We ran DFT-PBE on a (11-20) slab of Hg<sub>2</sub>SSe (P3m1, #156) (thickness t = 4.3 Å) and found that its EA is 3.76 eV.

We ran DFT-HSE06 on a (001) slab of rock-salt rubidium chloride (thickness t = 9.8 Å) and found that its EA is 0.97 eV. Measurements on RbCl (Fm-3m) find an electron affinity of 0.5 eV (film, photoelectric yield with synchrotron radiation).